Simulation summary

When RhAsSe (P2<sub>1</sub>3, no. 198) (under an applied pressure of 10 GPa) is calculated with HSE06, the calculated energy gap is 1.68 eV.
We ran r²SCAN+D4 on barium indate (Ima2, no. 46) (under uniaxial strain of +1.2% in the [100] direction) and found that its calculated energy gap is 1.37 eV. When Ba2In2O5 (Ima2) is measured, the optical gap is 2.94 eV (at an unstated temperature, by diffuse reflectance spectroscopy, on a polycrystal).
We ran DSH on Ca3AsIBr2 (P4/mmm) and found that its calculated energy gap is 2.98 eV.
When BaGaAs (P3m1) is calculated with HSE06, the calculated energy gap is 0.50 eV.
When ZnAl2O4 spinel (Fd-3m) (-2.25% uniaxial strain along [110]) is calculated with HSE06, the calculated energy gap is 5.96 eV.
We ran HSE06 on ordered Cd<sub>0.5</sub>Zn<sub>0.5</sub>Se (P-4m2, no. 115) (+2% biaxial (001) strain at constant perpendicular cell length) and found that its calculated energy gap is 1.71 eV. Experimentally, unstrained Cd0.5Zn0.5Se (alloy, F-43m) has a band gap of 2.1 eV (experimental value quoted from Adachi's 2009 compilation).
When Ga<sub>2</sub>AsBi (R3m, no. 160) is calculated with HSE12, the calculated energy gap is 0.00 eV.
We ran HSE06 on gallium niobate (C2/m, no. 12) and found that its calculated energy gap is 5.12 eV.
We ran B3LYP on InGa5Sb5As (P3m1) and found that its calculated energy gap is 0.45 eV.
We ran HSE06 on Nb2Se5 (C2/c) and found that its calculated energy gap is 0.29 eV.
When Ca<sub>3</sub>Al<sub>2</sub>Te<sub>6</sub> (R3, no. 146) is calculated with HSE12s, the calculated energy gap is 1.37 eV.
We ran LDA on Ni<sub>3</sub>Se<sub>4</sub>O<sub>2</sub> (R3, no. 146) and found that its calculated energy gap is 0.00 eV.
We ran HISS on Rb3NaH4Po4 (Imm2) (remark: doubtful) and found that its calculated energy gap is 0.69 eV.
We ran evGW0@PBEsol on SrAg<sub>2</sub>Te<sub>2</sub> (P-3m1, no. 164) and found that its calculated energy gap is 1.67 eV.
We ran HSE06 on LiZn<sub>2</sub>GaS<sub>4</sub> (I-42m, no. 121) (under an applied pressure of 5 GPa) and found that its calculated energy gap is 4.03 eV.
When Ti<sub>3</sub>S<sub>2</sub>O<sub>4</sub> (C2/m, no. 12) is calculated with PBEsol+DMFT, the calculated energy gap is 1.63 eV.